Simulation summary

Crystal; Space group; Case; Theory; Remark; Result; observed
Au2CuSn3; P-3m1; -; PET-MAD-S 1.6 (machine-learned potential); -; V/N 21.5 Å³ per atom; -
TaC; P63/mmc; (11-20) surface, 7.4 Å film; DFT-PBE; -; γ_surf 2.39 J/m²; TaC (phase not stated): mean surface energy 1.29 J/m² (1373 K)
ordered InP0.5As0.5; P-4m2; lead-on-indium substitution, dopant: Pb, 6.25%; DFT-PBE; -; computed gap between the highest occupied and lowest unoccupied levels 0.000 eV; -
HfZr4Ta2N7 (hafnium zirconium tantalum nitride); C2/m; -; PET-MAD-S 1.6 (machine-learned potential); -; formation energy from the elements -1.68 eV/atom; -
Sn3S2Se4; C2/m; nanosheet, 2-layer stack; PBE+D3(BJ); -; cleavage energy 0.35 J/m²; -
intermetallic NiPt; P-6m2; -; AM05; -; total magnetic moment per atom 0.53 μB per atom; NiPt (disordered, Fm-3m): saturation moment per atom 0.25 μB (disordered, vibrating sample magnetometer)
intermetallic Mn2Fe2Co; Cm; (010) face, 4.8 Å thin film; DFT-PBEsol; doubtful; γ_surf 3.21 J/m²; -
intermetallic Ca2In; Pnma; (010) face, 8.0 Å thin film; DFT-PBEsol; doubtful; electronic density of states near the Fermi level (within about 0.2 eV) 0.950 states/eV per atom; -
FeCoNi; I4mm; neutral Co vacancy, 27-atom cell, from the pure elements; DFT-PBEsol; -; formation enthalpy 1.77 eV; -
intermetallic MgHg2; I4/mmm; (110) face, 10.8 Å thin film; DFT-PBE; -; electron work function 3.97 eV; -
MnFePt; P3m1; (11-20) surface, 3.9 Å film; DFT-PBEsol; doubtful: it includes the strain energy of another functional's geometry; γ_surf 3.03 J/m²; -
wurtzite InAs; P63mc; (10-10) surface, 3.8 Å film; DFT-HSE06; -; computed smallest valence-to-conduction band gap at the same k-point 2.011 eV; InAs (wurtzite, P63mc): band gap 0.48 eV (nanostructure, 10 K, polarized photocurrent spectroscopy)
rhombohedral CsGeBr3; R3m; (11-20) face, 8.0 Å thin film; PBE0@PBE; -; electron affinity χ 2.56 eV; -
Si4Ge3Sn; Cm; -; GFN1-xTB (tight binding); -; V/N 23.9 Å³ per atom; -
intermetallic W4Mo3; I4/mmm; -; DFT-r2SCAN; -; electronic density of states near the Fermi level (within about 0.4 eV) 0.495 states/eV per atom; -
GaAl5N3As3; P3m1; neutral nitrogen vacancy (site 2 of 3), supercell size: 48 atoms; DFT-PBEsol; -; electronic density of states near the Fermi level (within about 0.4 eV) 0.166 states/eV per atom; -